DFT results

## BiIn3O6 (R3), +1% biaxial strain in the (11-20) plane
RPBE results
calculated smallest direct gap: 2.418 eV

## ordered Mg₀.₅Zn₀.₅O (P3m1)
GGA-PBEsol results
calculated smallest direct gap: 1.648 eV
experimental value: Mg0.5Zn0.5O (alloy, P63mc): band gap = 4.5 eV (film)

## Sr2CaWO6 (Fm-3m), at 4 GPa
vdW-DF-cx results
calculated smallest direct gap: 2.848 eV
experimental value: Sr2CaWO6 (P21/c) at ambient pressure: optical gap = 3.6 eV (at room temperature, from the onset of optical absorption)

## SnWO5 (Pm), +3.6% uniaxial strain along [001]
HSE06@PBE results
calculated smallest direct gap: 2.580 eV

## ordered Sc₀.₇₅Ga₀.₂₅N (Cmmm)
GW (G₀W₀@PBE) results
calculated smallest direct gap: 1.380 eV

## ordered Hf₀.₇₅Ti₀.₂₅O₂ (P-4m2)
LDA results
calculated smallest direct gap: 2.314 eV

## hafnium tungsten oxide (HfWO₅) (Pmn2₁), uniaxial strain ε = -0.5% along [001]
r²SCAN results
calculated smallest direct gap: 1.221 eV

## HfSSe (P2/m), +1% axial strain along [001] at fixed cross-section
GW (G₀W₀@LDA) results
calculated smallest direct gap: 1.196 eV

## lanthanum yttrium lutetium oxide (LaYLu₂O₆) (R32)
HSE06@PBE results
calculated smallest direct gap: 5.713 eV

## HfSi₃O₈ (C2/m), in the unit cell of GeSi₃O₈
HSE06@PBE results
calculated smallest direct gap: 5.669 eV

## yttrium(III) oxide (P6/mmm), P-62m before relaxation
HSE06@PBE results
calculated smallest direct gap: 3.966 eV
experimental value: Y2O3 (cubic, Ia-3): band gap = 5.6 eV

## Mg₃Zn₅S₄Se₄ (Pm), uniaxial strain ε = +1.5% along [010]
HSE06@PBE results
calculated smallest direct gap: 2.964 eV

## 2H-carborundum, starting from the wurtzite structure
SCAN results
calculated smallest direct gap: 4.471 eV
experimental value: SiC (3C, F-43m): smallest direct gap = 6.0 eV (298 K)

## magnesium cadmium zinc arsenide (Mg₄CdZnAs₄) (Pm)
HSE06@PBE results
calculated smallest direct gap: 1.137 eV

## Li₂CSe₃ (C2/m)
GGA-PBE results
calculated smallest direct gap: 0.333 eV

## B-tantalum(V) oxide
GGA-PBEsol results
calculated smallest direct gap: 3.287 eV
experimental value: Ta2O5 (Amm2): band gap = 4.0 eV (powder, diffuse reflectance)